Ba₃Li₂O₁₆P₄Zr (space group P3̄, no. 147) was studied in r2SCAN, where its absolute Raman efficiency of the dominant line at wavenumbers greater than 50 cm⁻¹ equals 52.0 10⁻⁹ per cm and steradian, its total Raman scattering efficiency above 50 cm⁻¹ (excluding LO modes) equals 284.8 10⁻⁹ per cm and steradian and its integrated intensity of the strongest Raman mode normalized to the total spectral area equals 18 %.

Within r2SCAN, α-tellurium dioxide (space group P4₁2₁2, no. 92) is found to have an absolute Raman efficiency of the dominant line at wavenumbers greater than 50 cm⁻¹ of 1335.7 10⁻⁹ per cm and steradian, a total Raman scattering efficiency above 50 cm⁻¹ (excluding LO modes) of 4652.3 10⁻⁹ per cm and steradian, an integrated intensity of the strongest Raman mode normalized to the total spectral area of 29 % and a maximum phonon frequency ω_max at the Gamma point (no NAC) of 780 cm⁻¹. As measured, TeO2 (P41212) has a highest zone-centre phonon of 784 cm⁻¹ (alpha-TeO2 tetragonal, single crystal, polarized Raman).

SiTe₃Y (space group R3̄, no. 148) was studied in r2SCAN+rVV10, where its absolute Raman efficiency of the dominant line at wavenumbers greater than 50 cm⁻¹ equals 4047.6 10⁻⁹ per cm and steradian, its total Raman scattering efficiency above 50 cm⁻¹ (excluding LO modes) equals 11921.5 10⁻⁹ per cm and steradian, its integrated intensity of the strongest Raman mode normalized to the total spectral area equals 34 % and its maximum phonon frequency ω_max at the Gamma point (no NAC) equals 506 cm⁻¹.

CCl₁₂Hf₆ (space group R3̄, no. 148) was studied in r2SCAN, where its absolute Raman efficiency of the dominant line at wavenumbers greater than 50 cm⁻¹ equals 7056.1 10⁻⁹ per cm and steradian, its total Raman scattering efficiency above 50 cm⁻¹ (excluding LO modes) equals 19103.4 10⁻⁹ per cm and steradian, its integrated intensity of the strongest Raman mode normalized to the total spectral area equals 37 % and its maximum phonon frequency ω_max at the Gamma point (no NAC) equals 696 cm⁻¹.